First-principles data

trigonal Ba3Mg2Cu2As4 (P-3m1, no. 164)
functional: DFT (r2SCAN)
theoretical E_g (direct): 0.871 eV

monoclinic Fe2Se3O12 (P2_1/c, no. 14)
functional: LDA+U
remark: not the ground state
cell volume per atom: 13 Å³ per atom

monoclinic CoPt3Cu4 (C2/m, no. 12)
functional: DFT (r2SCAN)
mean density of states in a window of roughly ±0.2 eV centred on E_F: 0.460 states/eV per atom
spin polarization near the Fermi level: -26.37 %
maximum local spin moment: 2.075 μ_B

tetragonal MnGe4S5 (I4, no. 79), lattice fixed to that of MnGe4Se5
functional: DFT (r2SCAN)
elastic modulus C11: 42.54 GPa
elastic modulus C12: 4.74 GPa
elastic modulus C13: -0.91 GPa
elastic modulus C33: 60.33 GPa
elastic modulus C44: -10.34 GPa
maximum local spin moment: 4.458 μ_B

monoclinic ordered InP0.6As0.4 (C2, no. 5)
functional: PET-MAD-S 1.6 (machine-learned potential)
Hill-averaged shear modulus G_H: 27.49 GPa
Hill-averaged Young's modulus: 71.69 GPa
VRH Poisson's ratio: 0.304
empirical Vickers hardness estimate: 4.150 GPa
longitudinal sound velocity v_l (polycrystalline): 4.388 km s⁻¹
S-wave velocity of the polycrystalline material: 2.329 km s⁻¹

monoclinic ordered La2Si0.5Ge0.5Br2 (P2/m, no. 10), applied [100]–[010] shear of +2.4%
functional: r²SCAN+D3(BJ)
remark: doubtful
hole effective mass (harmonic mean over directions): 0.910 m₀

V4HfSiN2 (P-6m2)
functional: HSE12s
cell volume per atom: 12 Å³ per atom

Mn2RuC6As6 (P-31m)
functional: mTASK
remark: not the ground state
net magnetic moment μ: 0.0 Bohr magnetons per atom

H-type lanthanum disilicate (P-1, no. 2), +0.75% [010] uniaxial strain
functional: hybrid DFT (HSE06)
theoretical E_g (direct): 6.835 eV

InAl4P2As3 (I-4m2)
functional: DFT (LDA)
elastic modulus C33: 112.2 GPa
elastic modulus C44: 52.50 GPa
VRH Poisson's ratio: 0.273
empirical Vickers hardness estimate: 6.207 GPa
longitudinal sound velocity v_l (polycrystalline): 5.886 km s⁻¹
S-wave velocity of the polycrystalline material: 3.292 km s⁻¹

monoclinic ordered K2Au2Sn0.5Si0.5 (C2, no. 5)
functional: PET-MAD-S 1.6 (machine-learned potential)
softest optical mode frequency at q = 0 (negative if unstable): 42.53 cm⁻¹

tetragonal Sb3S3O2 (I4/mmm, no. 139), -1.5% (001) biaxial strain
functional: r²SCAN+D3(BJ)
a-axis length: 3.762 angstrom
c lattice constant: 41.53 angstrom
density ρ: 5.576 g/cm^3
mean nearest-neighbour (NN) spacing: 2.318 angstrom
shortest center-to-vertex distance in the Sb coordination polyhedron: 2.251 angstrom
maximum first-shell bond length around antimony: 2.676 angstrom

hexagonal InCuAl2O4 (P-6m2, no. 187)
functional: DFT (PBEsol)
softest optical mode frequency at q = 0 (negative if unstable): 58.23 cm⁻¹

monoclinic La6BiSbS6 (Cm, no. 8)
functional: MACE-MPA-0 (machine-learned potential)
softest optical mode frequency at q = 0 (negative if unstable): 30.87 cm⁻¹

hexagonal Li2Ba2AsBi (P-6m2, no. 187)
functional: hybrid DFT (HSE06)
enthalpy of formation: -1.0 eV per atom

monoclinic HfWS2Se2 (Cm, no. 8)
functional: rVV10
remark: without LO-TO splitting
highest optical phonon frequency at Γ: 326 cm⁻¹

monoclinic SrCaTeO5 (Cm, no. 8)
functional: MS1
hole effective mass (harmonic mean over directions): 3.320 m₀

CsAgCdS2 (I-4m2)
functional: evGW0@r²SCAN
theoretical E_gap: 2.3 eV
expt.: CsAgCdS2 (alloy, I4/mmm): band gap 2.42 eV (diffuse reflectance)

cubic MnIn12 (Im-3, no. 204), at p = 3 GPa
functional: PET-OMat-S (machine-learned potential)
cell volume per atom: 24 Å³ per atom

trigonal HgGeTeO6 (P312, no. 149)
functional: DFT (PBEsol)
compression modulus: 126 GPa

orthorhombic ordered In0.5Al3.5NP3 (Pmm2, no. 25)
functional: PET-OMAD-S (machine-learned potential)
softest optical mode frequency at q = 0 (negative if unstable): 48.73 cm⁻¹

HfTaSi3C5 (Cm)
functional: SevenNet-l3i5 (machine-learned potential)
compression modulus: 168 GPa

orthorhombic Rh3Co4Ti (Pmm2, no. 25)
functional: DFT (PBEsol)
mean density of states in a window of roughly ±0.2 eV centred on E_F: 1.084 states/eV per atom
spin polarization near the Fermi level: -2.23 %
maximum local spin moment: 1.677 μ_B

KAlSiO4 (I-4)
functional: DFT (r2SCAN)
theoretical E_g (direct): 5.334 eV